Q: What does DFT (r2SCAN) give for Sn2O3 (space group P21/c) (-2.25% biaxial strain in the (001) plane)?
A: The volume is 13.6 Å³ per atom.

Task: estimate the DFT (r2SCAN) result for NaAg2BiBr4Cl2 (space group #1).
Answer: density 4.820 g/cm³, mean distance to the nearest neighbour 2.739 Å, lattice constant a 7.089 Å, lattice constant b 7.181 Å, lattice constant c 7.676 Å and mean distance from Br to its 4 nearest neighbours 2.903 Å

Task: estimate the BEEF-vdW result for ZrMo3S6Te2 (space group P3m1).
Answer: density of states within about 0.4 eV of the Fermi level 0.241 states/eV per atom and largest spin moment on one atom 0.039 μB

Experimentally, unstrained Ir (Fm-3m) has a volume of 14.15 Å³/atom (diffraction).
Task: estimate the DFT (r2SCAN) result for face-centered cubic Ir (+0.8% biaxial strain in the (111) plane).
Answer: volume 14.4 Å³ per atom